DFT results

## LaOH (space group #70), under 12 GPa
optB88-vdW results
calculated band gap: 2.00 eV

## cubic double perovskite Ba2AgO6I, under 6 GPa
DFT-PBE results
calculated band gap: 0.00 eV

## SnSiO4 (space group P2), -0.75% uniaxial strain along [010]
HSE06@PBE results
calculated band gap: 4.51 eV

## La2FeAlO6 (space group #12)
revPBE results
calculated band gap: 0.56 eV

## ordered Si0.5Ge0.5 (space group #156), uniaxial strain ∥ [1-100]: -1.5%
PBEsol0 results
calculated band gap: 1.52 eV
measured: Si0.5Ge0.5 (alloy, amorphous): optical gap 1.43 eV (film, hydrogenated a-Si,Ge:H, about 50 at.% Ge, magnetron sputtered, Tauc plot)

## C15 ZrZn2 (space group #227)
LDA+SOC results
calculated band gap: 0.00 eV
measured: band gap 0 eV (cubic Laves, MgCu2 type, a metal, no gap)

## HfPtSSe3 (space group #156), +3% shear deformation between [11-20] and [0001]
PBE+D3(BJ) results
calculated band gap: 0.00 eV

## WMo2S6, 2D sheet, +1.6% equibiaxial in-plane strain
HSE06@PBE results
calculated band gap: 2.14 eV

## Zn6Te5Se (space group P31m)
DFT (r2SCAN) results
calculated band gap: 1.63 eV

## ruthenium diarsenide (space group #58), in the unit cell of FeAs2
DFT-PBEsol results
calculated band gap: 0.29 eV
measured: unstrained RuAs2 (Pnnm): optical gap 0.8 eV (300 K, direct, approximate)

## K2ReCl3Br3 (space group #160)
HSE06@PBE results
calculated band gap: 2.64 eV

## Cu2GaAl2 (space group #156), under 2 GPa
LDA (VWN) results
calculated band gap: 0.00 eV

## GaAl4P5 (space group Imm2)
HSE06@PBE results
calculated band gap: 2.28 eV

## WMoO6 (space group P4cc)
DFT-PBEsol results
calculated band gap: 0.81 eV

## trigonal selenium, uniaxial [11-20] strain of -2.25%, laterally clamped
r2SCAN+D3(BJ) results
calculated band gap: 1.05 eV
measured: unstrained Se (hexagonal selenium, P3121): band gap 1.8 eV (quoted experimental value)

## TaMo3S8 (space group Imm2), -2.25% biaxial strain in the (010) plane, other dimensions held
r2SCAN+D3(BJ) results
calculated band gap: 0.00 eV

## La3YO6 (space group #6), under biaxial strain of -1.5% in the (001) plane
LDA (VWN) results
calculated band gap: 3.61 eV

## MgLa2TiO6 (space group #148)
r2SCAN0 results
calculated band gap: 5.91 eV

## WCrO4 (space group P-421m)
DFT-PBEsol results
remark: doubtful: the gap is so narrow that the bands may be crossed or inverted
calculated band gap: 0.04 eV

## ordered Hf0.25Ti0.75Se2 (space group #115), under 1 GPa
DFT (r2SCAN) results
remark: doubtful: the gap is so narrow that the bands may be crossed or inverted
calculated band gap: 0.12 eV

## TiMo3N2 (space group #44), +2% biaxial strain parallel to (001), zero out-of-plane strain
DFT (LDA) results
calculated band gap: 0.00 eV

## ordered In0.5Ga0.5N (space group #156), under biaxial strain of -1% in the (0001) plane
GW (G₀W₀@PBE) results
calculated band gap: 0.54 eV
measured: In0.5Ga0.5N (alloy, wurtzite, P63mc): band gap 1.75 eV (film, 295 K, optical absorption)

## MgTe (space group F-43m)
r2SCANh results
calculated band gap: 3.62 eV
measured: band gap 3.5 eV (quoted in the Experimental column of Table 1)

## cubic lithium bismuthide
DFT-PBEsol results
calculated band gap: 0.40 eV
measured: band gap 0.7 eV (thermal gap)

## WCoSi (space group #38), uniaxial strain ∥ [010]: +0.8%
DFT-PBEsol results
calculated band gap: 0.00 eV

## rock-salt magnesium sulfide (space group #225)
GW (G₀W₀@PBEsol) results
calculated band gap: 4.22 eV

## GaS (space group P63mc), on the lattice of GaSe
HSE06@PBE results
calculated band gap: 1.59 eV
measured: unstrained GaS (P63/mmc): band gap 2.5 eV

## Th2Sn3Bi3 (space group #166)
DFT (LDA) results
calculated band gap: 0.00 eV

## LN-type zinc metatitanate, uniaxial strain ∥ [1-100]: +0.5%
optB88-vdW results
calculated band gap: 2.88 eV
measured: unstrained ZnTiO3 (R-3): band gap 3.1 eV

## HfZr3Se8 (space group P1)
DFT (r2SCAN) results
calculated band gap: 0.69 eV

## ordered Ge0.75Si0.25 (space group #156), uniaxial [0001] strain of -1.5%, laterally clamped
DFT (LDA) results
remark: doubtful: so small a gap may close between the k-points
calculated band gap: 0.08 eV

## ordered Al0.25Ga0.75BNP (space group #187), under biaxial strain of +2% in the (0001) plane
mBJ results
calculated band gap: 0.74 eV